Simulation summary

| formula | symmetry | system | functional | remark | result | measured |
|---|---|---|---|---|---|---|
| LaY$_2$ZrO | P4/mmm, no. 123 | - | LDA | - | heat of formation -1.3 eV per atom | - |
| MgGa$_2$SnN$_4$ | Pmm2, no. 25 | - | HISS | - | Debye temperature (elastic) 573.0 K | - |
| hcp Ag | P63/mmc | - | PBEsol | - | electronic density of states near the Fermi level (within about 0.4 eV) 0.277 states/eV per atom; highest phonon frequency at q = 0 for the cell used in the calculation 178.1 cm^-1; ħω_p (directional average) 9.044 eV; free-carrier plasma energy in the ab plane 9.024 eV; ħω_p,c 9.085 eV; orientation-averaged ρλ product 8.242 10⁻¹⁶ Ω m² | Ag (Fm-3m): plasma energy 8.9 eV (Drude fit to optical data), plasma energy 8.88 eV (Drude fit to reflectance); Ag (phase not stated): plasma energy 9.01 eV (Drude fit to measurements, epsilon infinity taken as 1) |
| MgCu$_2$VTe$_4$ | I$\bar{4}$2m, no. 121 | - | PBEsol | without LO-TO splitting | ω$_{max}$(Γ) 285 cm^-1 | - |
| A15 V$_3$Au | - | +1.6% biaxial strain in the (110) plane | BLYP | - | lowest Γ-point phonon frequency excluding acoustic modes (imaginary reported as negative) 59.78 cm^-1 | - |
| NbCu$_2$ | Immm, no. 71 | on the lattice of NbPd2 | HSE06 | - | electronic density of states near the Fermi level (within about 0.2 eV) 0.469 states/eV per atom; mean Fermi velocity ⟨v$_F$⟩ 4.440 10⁵ m/s | - |
| MgAs2O6 | P-31m | - | PBEsol | - | K$_0$ 144 GPa | - |
| Mg$_3$HgSSe$_3$ | Amm2, no. 38 | - | MACE-MPA-0 (machine-learned potential) | - | heat of formation -1.0 eV per atom | - |
| Sn$_3$Si$_2$ | Imm2, no. 44 | +1% uniaxial strain along [010] | HSE06 | - | E(ε) − E(0) 0.872 meV per atom; σ (uniaxial, tension positive) 0.979 GPa | - |
| Mg$_5$ZnO$_6$ | P$\bar{3}$m1, no. 164 | +0.75% biaxial strain in the (0001) plane | PET-OMat-S (machine-learned potential) | - | V/N 10 Å³/atom | - |
| Al$_3$P$_2$N | I$\bar{4}$m2, no. 119 | - | PBEsol | - | directionally averaged hole effective mass (harmonic mean) 0.370 m0; modulus of rigidity (Hill average) 53.94 GPa; aggregate Young's modulus Y (VRH) 138.9 GPa; elastic modulus C$_{11}$ 202.4 GPa; elastic modulus C$_{12}$ 57.82 GPa | - |
| LiFeHf2O6 | R3 | - | MACE-MPA-0 (machine-learned potential) | - | lowest Γ-point phonon frequency excluding acoustic modes (imaginary reported as negative) 107.5 cm^-1 | - |
| ZrTiLiIn | P4mm, no. 99 | - | RPA@r2SCAN | doubtful: it includes the strain energy of another functional's geometry | heat of formation 0.0 eV per atom | - |
| Zn4SSe2Te | Pmm2 | - | MACE-MPA-0+D3(BJ) (machine-learned potential) | - | heat of formation -0.6 eV per atom | - |
| AgAs$_2$F$_{12}$ | P$\bar{1}$, no. 2 | - | HSE06+D3(BJ) | - | electronic density of states near the Fermi level (within about 0.4 eV) 0.159 states/eV per atom | - |
| LaBr$_2$ | R3m, no. 160 | - | r2SCAN+D4 | - | V/N 34 Å³/atom | LaBr2 (P63/mmc): volume 33.71 Å³/atom (diffraction) |
| NbRu$_2$ | P$\bar{6}$m2, no. 187 | - | r2SCAN | - | product of resistivity and electron mean free path along the c direction 14.66 10⁻¹⁶ Ω m² | - |
| Nb$_2$Ni$_3$RhAl$_6$ | I4mm, no. 107 | at 20 GPa | PBEsol | - | electronic density of states near the Fermi level (within about 0.4 eV) 0.435 states/eV per atom | - |
| Ca2Ta2O7 | Fd-3m | at 7.5 GPa | LAK | - | V/N 13 Å³/atom | Ca2Ta2O7 (Fd-3m) at ambient pressure: volume 12.67 Å³/atom (diffraction) |
| orthorhombic GdBr2I | No. 63 | - | r2SCAN | - | lowest Γ-point phonon frequency excluding acoustic modes (imaginary reported as negative) 42.93 cm^-1 | - |
| LiCd$_2$GaTe$_4$ | I$\bar{4}$2m, no. 121 | - | rSCAN | doubtful: it includes the strain energy of another functional's geometry | heat of formation -0.7 eV per atom | - |
| LaCu | R-3m | on the lattice of SrCu | r2SCAN | - | mean nearest-neighbour distance 2.781 Å; ⟨d$_{NN}$⟩ (La site, 6-fold coordination) 3.080 Å | - |
| Cu$_2$O | Pn$\bar{3}$m, no. 224 | +1.5% shear strain between [110] and [001] | DD-r2SCANH | - | calculated E$_g$ (direct) 1.782 eV | unstrained Cu2O (Pn-3m): band gap 2.2 eV (0 K) |
| SrO$_3$ | Aea2, no. 41 | - | HSE06 | - | calculated E$_g$ (direct) 4.478 eV | - |
| Pd$_2$AuZn | Cmmm, no. 65 | - | PBEsol | - | electronic density of states near the Fermi level (within about 0.4 eV) 0.298 states/eV per atom | - |
| Cd$_2$HgZnSe$_3$S | Pmm2, no. 25 | - | PET-MAD-S 1.6 (machine-learned potential) | without LO-TO splitting | ω$_{max}$(Γ) 266 cm^-1 | - |
| YAl$_2$ | P6/mmm, no. 191 | - | TM | - | V/N 21 Å³/atom | - |
| WMoPt2 | Pmm2 | - | PBEsol | - | Poisson's ratio from the Hill-averaged bulk and shear moduli 0.282; longitudinal sound speed in the polycrystalline material 5.350 km s⁻¹; transverse sound velocity v$_t$ of the polycrystalline aggregate 2.946 km s⁻¹; Debye temperature (elastic) 396.6 K | - |
| La3CuSnSe7 | No. 173 | +1.2% biaxial strain in the (0001) plane | HISS | - | calculated E$_g$ (direct) 2.728 eV | - |
| Mn$_2$Fe$_2$PdNi | P2/m, no. 10 | - | LDA | - | total magnetic moment per atom 0.0 Bohr magnetons per atom | - |
| Al$_3$NPAs | P3m1, no. 156 | +0.5% biaxial strain in the (11-20) plane | HSE12 | - | calculated E$_g$ (direct) 0.416 eV; E(ε) − E(0) 0.704 meV per atom; direction-averaged in-plane stress σ$_{ip}$ (positive for tension) 1.291 GPa | - |
| Hg2STe | P-4m2 | +2% biaxial strain in the (001) plane | CHGNet 0.3.0 (machine-learned potential) | - | V/N 32 Å³/atom | - |